DFT results

rVV10 predicts that 4H-GaSe has a calculated E_g of 0.34 eV. Experiment gives GaSe (P63mc) a band gap of 2.3 eV (film, 3 layers, 77 K, scanning tunnelling spectroscopy).
HSE06 hybrid DFT predicts that LiCa₂AgBr₆ (R3) has a calculated E_g of 4.63 eV.
TASK predicts that Mg₃HgSe₄ (P-43m) ((111) in-plane biaxial strain of +1.6%) has a calculated E_g of 2.42 eV.
DFT-LDA predicts that InGeCrF6 (P3) has a calculated E_g of 1.61 eV.
evGW@r2SCAN gives layered LiNbO₂ a calculated E_g of 2.72 eV.
TPSS predicts that LiYSSe (R3m) has a calculated E_g of 1.73 eV.
DFT-LDA gives PdAuCuIn (P-1) a calculated E_g of 0.00 eV.
DFT (PBEsol) gives Ba₄SeTe₃ (Pmmm) a calculated E_g of 1.48 eV.
r2SCAN meta-GGA predicts that La2Zr2O5S2 (I4/mmm) (at 6 GPa) has a calculated E_g of 2.56 eV.
HSE06+D3(BJ) gives Hf₂ZrS₄Te₂ (P3m1) (under 4 GPa) a calculated E_g of 0.00 eV.
HSE06 hybrid DFT predicts that MgAuF₄ (P2₁/c) has a calculated E_g of 0.00 eV.
HSE06 hybrid DFT predicts that Sc₃Pt₂Sn₃ (P-62m) has a calculated E_g of 0.00 eV.
r2SCAN+D3(BJ) predicts that Rb₂Na₃LiH₆ (C2) has a calculated E_g of 3.47 eV.
MS2 gives Cu₂HgSiS₄ (I-42m) a calculated E_g of 0.64 eV.
SCAN+rVV10 predicts that CsRbK₂BeAs₂ (R3m) has a calculated E_g of 0.97 eV.
DFT-LDA gives SnPb3STe2Se (Pm) a calculated E_g of 0.25 eV.
HSE06 hybrid DFT gives K₂Ba₂BiSb (P-4m2) a calculated E_g of 1.46 eV.
DSH gives MgY₂SiO₆ (I4/m) a calculated E_g of 6.54 eV.
optB88-vdW predicts that Tl2MnCl5Br (I4mm) has a calculated E_g of 0.97 eV.
r2SCAN+SOC gives Na₂ThAs₂ (P-3m1) a calculated E_g of 1.54 eV.
vdW-DF2 predicts that CuGe₂As₃ (Imm2) has a calculated E_g of 0.00 eV.
r2SCAN meta-GGA gives CuAu₂Zn (P4mm) a calculated E_g of 0.00 eV.
HSE12s predicts that Ga₂AlNAs₂ (I-4m2) has a calculated E_g of 0.76 eV.
HSE12s predicts that GaZn₅ (P-6m2) has a calculated E_g of 0.00 eV.
HSE06 hybrid DFT gives MgCdZn₂S₄ (Cm) a calculated E_g of 3.04 eV.
HISS gives TaSi (I4₁md) a calculated E_g of 0.00 eV.
HSE06 hybrid DFT predicts that AgCdPO₄ (I-4) (using the NaCdPO₄ cell parameters) has a calculated E_g of 3.13 eV.
HSE12 gives Zn₂LaAs₂ (P-3m1) a calculated E_g of 0.00 eV.
r2SCAN meta-GGA predicts that Mo2VC (P63/mmc) has a calculated E_g of 0.00 eV.
WC predicts that NaCl-type YSb has a calculated E_g of 0.00 eV.
HSE06 hybrid DFT gives Ag₂In₂Zr₂Te₃Se₃ (Pm) a calculated E_g of 0.60 eV.
HSE06 hybrid DFT gives HgZn4Se2Te3 (R3m) (+2.4% uniaxial strain along [11-20]) a calculated E_g of 0.60 eV.